DFT results

## monoclinic SrGe2I6 (C2/m)
r2SCAN+rVV10 results
remark: without LO-TO splitting
ω_max(Γ): 164 cm-1

## stannite BeCu2SnSe4
r2SCAN meta-GGA results
remark: without LO-TO splitting
ω_max(Γ): 493 cm-1

## trigonal Ge3C (P3m1)
DFT (PBEsol) results
remark: without LO-TO splitting
ω_max(Γ): 753 cm-1

## rhombohedral Y2SSe2 (R-3m)
HSE06+D3 results
remark: without LO-TO splitting
ω_max(Γ): 266 cm-1

## orthorhombic CaAg2 (Imma), +1.5% biaxial strain parallel to (010)
DFT (PBEsol) results
remark: without LO-TO splitting
ω_max(Γ): 197 cm-1

## In5Ga2As3Sb4 (R3m)
DFT (PBEsol) results
remark: without LO-TO splitting
ω_max(Γ): 237 cm-1

## rhombohedral PtNiGe2Si2 (R-3m)
DFT (PBEsol) results
remark: without LO-TO splitting
ω_max(Γ): 301 cm-1

## Sr2Ag2PAs (P-6m2)
r2SCAN meta-GGA results
remark: without LO-TO splitting
ω_max(Γ): 215 cm-1

## ZnAgRhH6 (F-43m)
r2SCAN meta-GGA results
remark: without LO-TO splitting
ω_max(Γ): 2028 cm-1

## h-BN, +3% shear, axes [0001] and [1-100]
rev-vdW-DF2 results
remark: doubtful: the differences between the cells may be largely numerical noise or rounding; without LO-TO splitting
ω_max(Γ): 1352 cm-1
expt.: unstrained BN (hexagonal, AA' stacking, P63/mmc): highest zone-centre phonon = 1367 cm⁻¹ (infrared spectroscopy)

## tetragonal MgFeGa (I4mm)
HSE06 hybrid DFT results
remark: not the ground state; doubtful; without LO-TO splitting
ω_max(Γ): 255 cm-1

## LiMgLaPd2 (I-4m2), +1.6% uniaxial strain along [100]
HSE06 hybrid DFT results
remark: without LO-TO splitting
ω_max(Γ): 367 cm-1